DFT results

formula & symmetry & case & functional & remark & net magnetization [μB per atom] & expt. \\
\hline
manganese(III) iodide & P6_3/mcm & up-up-down-down antiferromagnetic order & rev-vdW-DF2 & - & 0.00 & - \\
Cu5NiRh4 & P3m1 & - & DFT-r2SCAN & - & 0.16 & - \\
CoIr2Sc & P4/mmm & - & DFT-HSE06 & - & 0.62 & - \\
IrPtCo6Si4 & Pm & +1% biaxial strain in the (001) plane & DFT (LDA) & - & 0.15 & - \\
CdCoAl4O8 & F-43m & on the lattice of CoCuAl4O8 & r²SCAN+rVV10 & - & 0.21 & - \\
Sn2Mn2Lu & I4/mmm & biaxially strained by -3% in the (100) plane & HISS & not the ground state & 0.00 & - \\
V2ZrHfSe2Te6 & Pm & - & rev-vdW-DF2 & - & 0.23 & - \\
YCrFeCoC & Pmmm & - & DFT-r2SCAN & - & 0.78 & - \\
Fe4Co8In3Ga & Pm-3m & - & r²SCAN-L & - & 1.26 & - \\
Mn4MgSe2Te3 & I-4m2 & ferromagnetic (110) planes stacked antiferromagnetically & DFT-PBEsol & - & 0.00 & - \\
V7CaO12 & Im-3 & - & PBEsol+SOC & - & 0.65 & - \\
Ti2MoIr2CoAl2 & P-4m2 & - & PBEsol+SOC & - & 0.04 & - \\
TiMoSe4 & C2/m & with the lattice vectors of HfTiSe4 & SCAN+rVV10 & - & 0.33 & - \\
MoVCrN3 & P3m1 & with the lattice vectors of CrVZrN3 & WC & doubtful & 0.19 & - \\
Cu3Ag3Co2 & Amm2 & - & DFT-r2SCAN & - & 0.45 & - \\
GaNiCoTa & F-43m & with the lattice vectors of TaCoNiAl & BLYP & - & 0.13 & - \\
NbZr2CrN4 & I-4m2 & ferromagnetic (001) planes stacked antiferromagnetically & DFT-r2SCAN & - & 0.00 & - \\
Gd4PtHg2Ga & Pmmm & -1.5% uniaxial strain along [010] & DFT-PBEsol & - & 3.57 & - \\
Ni2Pt3Co2 & I4mm & - & DFT-HSE06 & - & 1.01 & - \\
Co3RuAg6Cu6 & Pm & +1% uniaxial strain along [100], other dimensions held & DFT-HSE06 & - & 0.50 & - \\
L21 AlCo2Ta & - & - & PBEsol+SOC & - & 0.48 & saturation moment per atom = 0.375 μB \\
Ni8Co4Fe & C2/m & 6 GPa & DFT-HSE06 & - & 1.30 & - \\
CoTa & Pm-3m & biaxially strained by -2% in the (001) plane & DFT-PBEsol & not the ground state; doubtful & 0.51 & - \\
NiCr4InSe8 & F-43m & - & PBEsol+SOC & doubtful & 0.78 & - \\
gadolinium scandium oxide & P6_3/mmc & - & DFT-r2SCAN & - & 1.40 & - \\
Cs2FeBrF6 & I4/mmm & spins alternating (101) planes & LDA+U & - & 0.00 & - \\
YCuF6 & R-3m & - & PBEsol+SOC & - & 0.25 & - \\
Au4CoRu4 & I4/mmm & - & optB88-vdW & - & 0.35 & - \\
Ni2ZrSnO6 & R3 & spins alternating (0001) planes & SCAN & - & 0.00 & - \\
FeRu7 & Fm-3m & - & DFT-r2SCAN & - & 0.25 & - \\
Bi2CuO6 & C2 & - & DFT (LDA) & - & 0.00 & - \\
In3Cu12Fe & P4/mmm & - & DFT-PBEsol & - & 0.17 & - \\